| compound | symmetry | case | method | remark | result | experiment |
|---|---|---|---|---|---|---|
| In₃AlPSb₃ | R3m | - | PBE+D4 | - | density of states within about 0.2 eV of the Fermi energy 0.431 states/eV per atom | - |
| In₂GaSe₂S | - | isolated sheet | PW91 | - | computed Eg^dir 1.628 eV | - |
| TaNb₂P₃ | Amm2 | - | r²SCAN+rVV10 | - | computed electronic band gap 0.00 eV | - |
| Sc₃Ti₂N₃O₄ | I4̄m2 | - | SCAN | - | directionally averaged hole effective mass (harmonic mean) 0.425 m_0 | - |
| MnPtNi₂ | Cmmm | - | MACE-MPA-0 (machine-learned potential) | not the ground state | compression modulus 197 GPa | - |
| graphite (C) | P6₃/mmc | +3.38% shear strain between [1-100] and [11-20] | vdW-DF-cx | without LO-TO splitting | top zone-centre optical mode 1617 cm⁻¹ | unstrained C (hexagonal graphite, P63/mmc): highest zone-centre phonon 1588 cm⁻¹ (298 K, E1u mode, infrared-active, infrared reflectance) |
| TiSnTe4 | P3m1 | - | PBE+D3(BJ) | - | E_f -0.35 eV/atom | - |
| L10 MnPt | - | +2% biaxial strain in the (001) plane | PBEsol | doubtful: the run may have ended in a false, metastable or unconverged electronic or spin state | unit-cell parameter a 2.798 Å; lattice constant c 3.612 Å; mass per unit volume 14.68 g/cm^3; average nearest-neighbour interatomic distance 2.679 Å; shortest Mn–X distance (X in the first shell) 2.679 Å; maximum first-shell Mn–neighbour separation r_max 2.798 Å | unstrained MnPt (P4/mmm): a = 2.726, c = 3.712 Å (diffraction) |
| Ti₃MoSi₈ | C222 | - | r²SCAN+rVV10 | - | density of states within about 0.4 eV of the Fermi energy 0.295 states/eV per atom | - |
| LiGaTe2 | R3m | - | rev-vdW-DF2 | - | unit-cell parameter a 4.335 Å; lattice constant c 18.69 Å; mass per unit volume 5.436 g/cm^3; average nearest-neighbour interatomic distance 2.754 Å | - |
| TiIrBr6 | C2/c | - | r²SCAN | - | net spin moment 0.12 μ_B/atom | - |
| SnPTe₃ | P2₁/c | - | MACE-MPA-0 (machine-learned potential) | - | E_f -0.05 eV/atom | - |